DFT results

crystal & symmetry & case & functional & remark & result & experiment \\
\hline
Hf3Si4AsTe & #59 & - & r²SCAN & - & heat of formation -0.60 eV atom⁻¹ & - \\
(310)-oriented Mg2SiO4 surface & #227 & - & r²SCAN & - & surface energy σ 1.81 J/m² & - \\
(10-1)-oriented Bi3ScTa12O36 surface & #6 & - & r²SCAN & - & surface energy σ 0.84 J/m² & - \\
(100)-oriented KTa(BO3)2 surface & #205 & - & r²SCAN & - & ionization energy 5.89 eV & - \\
PaCo2Al & #225 & - & r²SCAN & - & ρ 9.78 g/cm^3; energy above the convex hull of competing phases 105 meV atom⁻¹; cohesive energy (E_coh) 5.11 eV atom⁻¹; density of states at the Fermi energy 0.37 per eV per atom & - \\
BaSi(BO3)2 & #148 & - & r2SCAN+rVV10 & - & heat of formation -2.92 eV atom⁻¹ & - \\
Be3Ga2Hf3O12 & #230 & - & r²SCAN & - & calculated band gap 3.94 eV & - \\
CsGaSe3 & #148 & - & r2SCAN+rVV10 & - & volume 33.2 Å³/atom & CsGaSe3 (P21/c): volume 32.34 Å³/atom (diffraction) \\
(101)-oriented Bi4Al5Ir3O18 surface & #3 & - & r²SCAN & may be polar & surface energy σ 1.16 J/m² & - \\
Pd4Au3Bi & I4/mmm & (114) surface & r2SCAN+rVV10 & - & E_vac − EF 4.79 eV & - \\
Ag2S3 & #43 & substitutional P on the S site (P(S)) & the study of a defect (r2SCAN+rVV10, against HSE06's band edges) & - & ΔHf of the defect at EF = E_VBM + Eg/2 in its most favorable growth limit 1.00 eV & - \\
(001)-oriented SrRu2Ge2 surface & #139 & another cut & r²SCAN & - & surface energy σ 1.11 J/m² & - \\
NP-LaPtSn & - & - & r²SCAN & - & rigidity modulus 37 GPa; elastic modulus (E) 99 GPa & - \\
CsZr9Se12 & #189 & - & r²SCAN & the magnetic order is undecided & site magnetic moment (max.) 0.37 μ_B; magnetization 0.10 T; absolute spin polarisation at the Fermi level 25 %; energy gain of the FM state over the most stable alternative spin configuration 0.0 meV per magnetic atom & - \\
Ba8Hf6O19(O2) & #1 & - & r²SCAN & - & magnetization M 0.00 μ_B/atom & - \\
LaAgSe & #194 & - & r²SCAN & - & heat of formation -1.24 eV atom⁻¹ & - \\
triclinic WO3 & - & - & r2SCAN+rVV10 & - & heat of formation -2.33 eV atom⁻¹ & formation enthalpy -843 kJ/mol, or -2.18 eV/atom (triclinic) \\
K3Hg6Cd2VS12 & #23 & - & r2SCAN+rVV10 & - & ρ 5.21 g/cm^3; energy above the convex hull of competing phases 117 meV atom⁻¹; cohesive energy (E_coh) 2.75 eV atom⁻¹ & - \\
(100)-oriented rock-salt BaO surface & - & - & RPBE & - & nitrogen adsorption energy calculated with the RPBE functional 2.59 eV & - \\
(100)-oriented CaY3Sb4S12 surface & #6 & - & r²SCAN & on the first side of (100), O next to Y, H to S and Y & r²SCAN barrier height Eb for dissociative chemisorption of gaseous H2O 0.06 eV; r2SCAN H2O* dissociation barrier 0.89 eV; ETS for H2O dissociation in r2SCAN 0.06 eV & - \\
Ir2Si2O7 & #12 & - & r²SCAN & - & magnetization M 0.00 μ_B/atom & - \\
Mg13Cd4In2Te18 & #25 & - & r²SCAN & - & magnetization M 0.00 μ_B/atom & - \\
CsRh10Al8Te2 & P4/mmm & - & GGA-PBEsol & - & rigidity modulus 60 GPa; elastic modulus (E) 148 GPa & - \\
Pd & P-62m & - & GGA-PBEsol & - & calculated band gap 0.00 eV & Pd (phase not stated): band gap 0 eV (a metal, no gap) \\